First-principles data

At the r²SCAN level, Al1 Ir2 Y6 (Immm, #71) shows a density of 6.76 g/cm³, an energy above competing phases of 20 meV/atom, a cohesive energy of 5.35 eV/atom and a states at Fermi level of 0.70 per eV per atom. At the r2SCAN+rVV10 level, PtSi2O6 (P-1) shows a volume of 12.3 Å³ per atom. At the PBEsol with the coupling to phonons level, Re1 Ru1 (Pmma, #51) shows a Sommerfeld coefficient γ of 5.46 mJ/(mol K²). According to r²SCAN, Fe2Ge (Cmcm) has a density of 8.07 g/cm³, an energy above competing phases of 128 meV/atom, a cohesive energy of 4.34 eV/atom and a states at Fermi level of 0.57 per eV per atom. At the r2SCAN+rVV10 level, H8 I6 P2 Re1 (Fm-3m, #225) shows a volume of 22.6 Å³ per atom. According to r²SCAN, Al1 Cu1 (P-6m2, #187) has a formation energy of -0.14 eV per atom. Measurements on Al1 Cu1 (η2, C2/m) find a formation enthalpy of -39.9 kJ/mol. According to PBE, I5 K4 Tl1 (C2/m, #12) has a density of 3.58 g/cm³, an energy above competing phases of 0 meV/atom and a cohesive energy of 2.54 eV/atom. At the PBE level, Ca1 H1 P1 Zn1 (P4/nmm, #129) shows a formation energy of -0.65 eV per atom. According to r²SCAN, V3Al (Pm-3m) has a largest atomic moment of 0.37 μB, a magnetisation of 0.27 T, a size of the spin polarisation at Fermi level of 34 % and a lead of parallel spins over the best other order of 9 meV per magnetic atom. At the PBE level, cubic dizirconium carbide shows a magnetic moment of 0.00 μB per atom. According to PBE, unrelaxed, Mn2 Rb1 S4 Ta1 (Cm, #8) has a mean altermagnetic splitting in PBE of 0.232 eV, a largest altermagnetic splitting in PBE of 0.65 eV and a largest site moment in PBE of 3.21 μB. According to r²SCAN, Na3EuCl6 (R-3) has a volume of 27.3 Å³ per atom. At the r2SCAN+U level, Sr4CrRuTc2O12 (P4/m) shows a formation energy of -2.49 eV per atom. According to r²SCAN, Ba2 Co2 Cs1 F9 (R3m, #160) has a volume of 15.2 Å³ per atom. At the PBE level, B1 O2 Se1 Y1 (Cmc2₁, #36) shows a density of 3.53 g/cm³, an energy above competing phases of -18 meV/atom and a cohesive energy of 6.35 eV/atom. At the PBE level, sodium orthothioborate (Na₃BS₃) (R-3c, #167) shows a bulk modulus of 22 GPa. At the r2SCAN+U+rVV10 level, Ag1 F5 Mn1 (P-1, #2) shows a formation energy of -2.16 eV per atom. According to r²SCAN, Cu5FeS4 (P-42m) has a density of 5.26 g/cm³, an energy above competing phases of 49 meV/atom and a cohesive energy of 3.90 eV/atom. When Cu5FeS4 (bornite, Pbca) is measured, the density is 5.07 g/cm³ (calculated from X-ray cell). According to r2SCAN+U+rVV10, Cl7 Re1 W1 (C2/m, #12) has a volume of 24.2 Å³ per atom. According to the Hubbard-I limit (on PBEsol, with multiplets scaled to measurement), Bi1 Eu3 O6 (R3, #146) has a valence of the lanthanide in the Hubbard-I limit of 3 and a charge-transfer energy from the filled bands to the 4f shell of 2.9 eV. According to r²SCAN, Be2 Ir3 Sr1 (P6/mmm, #191) has a magnetic moment of 0.00 μB per atom. According to evGW0, Au2 Ba1 O4 (I4₁/a, #88) has a calculated band gap of 3.18 eV. At the HSE06 level, H1 Na2 Sb1 Sr1 (P4/mbm, #127) shows a calculated least direct gap of 0.85 eV, a density of 3.51 g/cm³ and an energy above competing phases of 25 meV/atom. According to r2SCAN+U, Ca1 Cr1 O4 Y1 (Pc, #7) has a volume of 12.2 Å³ per atom. According to r²SCAN, Al1 Li1 O4 Si1 (I-4, #82) has a volume of 11.4 Å³ per atom. Experiment gives Al1 Li1 O4 Si1 (Pna21) a volume of 11.54 Å³/atom (diffraction). According to PBEsol, Rb2FeF4 (I4/mmm) has a volume of 17.1 Å³ per atom. At the r²SCAN level, iron digermanide (FeGe₂) (I4/mcm, #140) shows a volume of 14.3 Å³ per atom. At the r2SCAN+rVV10 level, Be11CP6 (R3) shows a volume of 11.9 Å³ per atom. At the r2SCAN+rVV10 level, V2SI2 (I4mm) shows a volume of 26.7 Å³ per atom. At the r²SCAN level, Ba2 Mn1 O6 Ti1 (R3m, #160) shows a formation energy of -3.02 eV per atom. At the r²SCAN level, B1 Gd1 Ni3 (Pm-3m, #221) shows a largest atomic moment of 7.01 μB, a magnetisation of 1.49 T, a size of the spin polarisation at Fermi level of 39 % and a lead of parallel spins over the best other order of 15 meV per magnetic atom. At the r²SCAN level, tetragonal lanthanum orthovanadate shows a bulk modulus of 115 GPa. When LaVO4 (I41/amd) is measured, the bulk modulus is 93 GPa (nanostructure, high-pressure XRD).